{"formula": "HfZrO4", "sg": "Cmmm", "xc": "MACE-MPA-0+D3(BJ) (machine-learned potential)", "atomic volume [Å^3/atom]": 12.9}
{"formula": "GeSi2N4", "sg": "Pm", "case": "under uniaxial strain of -1.5% in the [100] direction", "xc": "PBEsol", "atomic volume [Å^3/atom]": 11.0}
{"formula": "HfZrCN", "sg": "P3m1", "xc": "PBE", "atomic volume [Å^3/atom]": 12.4}
{"formula": "In5GaN6", "sg": "P31m", "case": "under uniaxial strain of +1% in the [1-100] direction", "xc": "LDA", "atomic volume [Å^3/atom]": 14.4}
{"formula": "Hf4GaN3", "sg": "P63/mmc", "xc": "PBE", "atomic volume [Å^3/atom]": 13.5}
{"formula": "TiMoN", "sg": "Imma", "case": "under uniaxial strain of +1% in the [010] direction", "xc": "PBEsol", "atomic volume [Å^3/atom]": 11.8}
{"formula": "Ni3Cu3Sn2", "sg": "R3m", "case": "external pressure of 3 GPa", "xc": "r2SCAN", "atomic volume [Å^3/atom]": 13.0}
{"formula": "Ta2TiVC4", "sg": "C2/m", "xc": "PBEsol", "atomic volume [Å^3/atom]": 10.2}
{"formula": "ordered W0.5Mo0.5N", "sg": "Pmm2", "xc": "PET-OMAD-S (machine-learned potential)", "atomic volume [Å^3/atom]": 10.0}
{"formula": "trigonal elemental selenium", "sg": "P3221", "lab value": "volume = 26.10 Å³/atom (diffraction)", "xc": "r2SCAN+D4", "remark": "doubtful: it relaxed to a cell whose proportions differ from the given one's by over 8%", "atomic volume [Å^3/atom]": 27.3}
{"formula": "ordered ScIn0.5Ga0.5O3", "sg": "Cm", "case": "under uniaxial strain of +0.75% in the [010] direction", "xc": "MACE-MPA-0 (machine-learned potential)", "atomic volume [Å^3/atom]": 12.6}
{"formula": "VMo2Si6", "sg": "Fmmm", "xc": "PBE", "atomic volume [Å^3/atom]": 13.4}